Simulation summary

Compound & Space group & Case & Method & Remark & Highest zone-center phonon frequency [cm⁻¹] & experiment \\
\hline
Ga2AsSb & P3m1 & at 2 GPa & GGA-PBEsol & without LO-TO splitting & 263 & - \\
GaAlAsSb & Pmm2 & at 1.5 GPa & GGA-PBEsol & without LO-TO splitting & 352 & - \\
InGa2P3 & I-4m2, no. 119 & under biaxial strain of -2.4% in the (001) plane & PET-OMat-S (machine-learned potential) & without LO-TO splitting & 360 & - \\
ZrV4Hf & F-43m, no. 216 & - & GGA-PBEsol & without LO-TO splitting & 261 & - \\
HfTiGaC & P-3m1, no. 164 & - & PET-OMAD-S (machine-learned potential) & without LO-TO splitting & 636 & - \\
Ge3N2O3 & Cmcm, no. 63 & using the Ti3N2O3 cell parameters & GGA-PBEsol & without LO-TO splitting & 758 & - \\
SrCuO2 & Cmcm, no. 63 & (010)-plane biaxial strain: -3%, cell clamped out of plane & r²SCAN & without LO-TO splitting & 650 & unstrained SrCuO2 (Cmcm): highest zone-centre phonon = 580 cm⁻¹ (single crystal, polarized far-infrared reflectivity fit) \\
ScAlTa2O8 & Cmmm, no. 65 & - & MACE-MPA-0 (machine-learned potential) & without LO-TO splitting & 784 & - \\